Simulation summary

With HISS, we obtain for the (101) surface of GdNbO4 [I41/a] (4.7 Å film) an electron affinity of 1.1 eV.

With hybrid DFT (HSE06), we obtain for a neutral P-on-As antisite (site 3 of 4) in Ga8P3As4Sb [Pm] (32-atom cell) a theoretical widest gap near the Fermi level of 1.146 eV and a theoretical gap between filled and empty levels of 1.146 eV.

Calculations on a neutral Na-site vacancy (V(Na)) (site 1 of 3) in Na2SO3 [P-3, No. 147] (36-atom cell) with DFT (r2SCAN) yield a mean outward shift of the defect site's first shell of neighbours of 0.100 Å and a largest shift of a host atom of 0.227 Å.

With hybrid DFT (HSE06), we obtain for Hf3Ta3Ir10 [P2/m, No. 10] (remark: doubtful: it includes the strain energy of another functional's geometry) an energy of mixing from Hf3Ir5 and Ta3Ir5 in the Pbam structure of 0.845 meV/atom.

With hybrid DFT (HSE06), we obtain for an Ag-for-Cd substitution (Ag(Cd)) (site 2 of 2) in Cd2ZnSe3 [P3m1, No. 156] (1 in 8) a theoretical widest gap near the Fermi level of 1.360 eV and a theoretical gap between filled and empty levels of 0.000 eV. Measurements on undoped Cd2ZnSe3 (alloy, P63mc) find a band gap of 1.99 eV (295 K, photoluminescence).

Calculations on Al2Ga3P2As3 [Cm] with PET-OMAD-S+D3(BJ) (machine-learned potential) yield a bulk modulus of 76 GPa.

Calculations on TaMoS3Se [P3m1, No. 156] with r2SCAN+D3(BJ) yield a lattice constant a of 3.279 Å and a lattice constant c of 24.89 Å.

With r2SCAN+rVV10, we obtain for MgAs3P [Pc] (remark: doubtful: it includes the strain energy of another functional's geometry) an energy of mixing from MgP4 and MgAs4 in the P21/c structure of 22.49 meV/atom.

Calculations on the CdHg2SSe2 (100) surface [Cmc2_1, No. 36] (19.2 Å film) with HISS yield a theoretical band gap of 1.5 eV.

Calculations on HfTa2TiSi2 [Pmc2_1, No. 26] with BEEF-vdW yield a formation energy of -0.6 eV per atom.

With MACE-MPA-0 (machine-learned potential), we obtain for the TaNbC2 (100) surface [P4/nmm, No. 129] (4.7 Å film) a surface energy of 2.8 J/m².

With DFT (PBEsol), we obtain for the (001) surface of Rh2ZnIn5 [P42/m] (3.6 Å film) a density of states within about 0.2 eV of the Fermi level of 0.715 states/eV per atom.

Calculations on Ba4AgAuO4F2 [C2/m, No. 12] with hybrid DFT (HSE06) yield a density of 5.804 g/cm³, a mean distance to the nearest neighbour of 2.344 Å, a lattice constant a of 18.14 Å, a lattice constant b of 4.194 Å, a lattice constant c of 7.255 Å and a β of the conventional cell of 97.59 °.

With hybrid DFT (HSE06), we obtain for the MgSc5Zn4 (110) surface [P4/mmm, No. 123] (9.3 Å film) a theoretical band gap of 0.0 eV.

Calculations on TlMo2O2Cl7 [Pmmn, No. 59] with PBEsol+DMFT yield a largest lasting moment of a d shell in the paramagnet of 0.914 μB and a largest instantaneous moment of a d shell of 1.736 μB.

Calculations on the PdAuNiSn2 (11-20) surface [P3m1, No. 156] (6.6 Å film) with DFT (r2SCAN) yield a surface energy of 0.9 J/m².